LuPtP (P-6m2) by r²SCAN+SOC -> average volume per atom 18 Å³/atom
tetragonal Ba$_3$BN$_3$ (No. 123) by r²SCAN+SOC -> average volume per atom 21 Å³/atom
hexagonal CaZrB$_4$ (No. 191) by BEEF-vdW -> average volume per atom 11 Å³/atom
KHS (Cmcm) by PBEsol -> average volume per atom 22 Å³/atom
trigonal In$_2$Al$_4$P$_3$As$_3$ (No. 156) by PBEsol -> average volume per atom 23 Å³/atom
cubic Ti$_7$Ge (No. 200) by MACE-MPA-0 (machine-learned potential) -> average volume per atom 16 Å³/atom
tetragonal Cu$_2$InGaTe$_4$ (No. 82) by PBEsol -> average volume per atom 28 Å³/atom
HgF (I4/mmm), at 8 GPa by LDA (remark: doubtful: it relaxed to a cell whose proportions differ from the given one's by over 8%) -> average volume per atom 15 Å³/atom [observed: HgF (I4/mmm) at ambient pressure: volume = 18.25 Å³/atom (diffraction)]
half-Heusler ScPdSb (F-43m), +1% biaxial strain in the (001) plane by LDA -> average volume per atom 20 Å³/atom
rhombohedral Pt$_3$Cu$_2$ (No. 166), at 4 GPa by PET-OMat-S (machine-learned potential) -> average volume per atom 14 Å³/atom
monoclinic Cs$_2$Li$_2$SnO$_4$ (No. 12) by r2SCAN -> average volume per atom 15 Å³/atom
monoclinic NaLiH$_2$S$_2$ (No. 5) by r2SCAN -> average volume per atom 18 Å³/atom
tetragonal TaPO$_5$ (No. 129), at 5 GPa by r2SCAN -> average volume per atom 12 Å³/atom [observed: TaPO5 (P21/c) at ambient pressure: volume = 14.08 Å³/atom (diffraction)]
tetragonal CuBO$_2$ (No. 122) by PBEsol -> average volume per atom 8 Å³/atom
rock-salt InN (Fm-3m), -2.4% biaxial strain in the (110) plane by HSE06 -> average volume per atom 12 Å³/atom [observed: unstrained InN (P63mc): volume = 15.39 Å³/atom (diffraction)]
α-tin telluride by LDA -> average volume per atom 30 Å³/atom [observed: SnTe (Fm-3m): volume = 31.11 Å³/atom (diffraction)]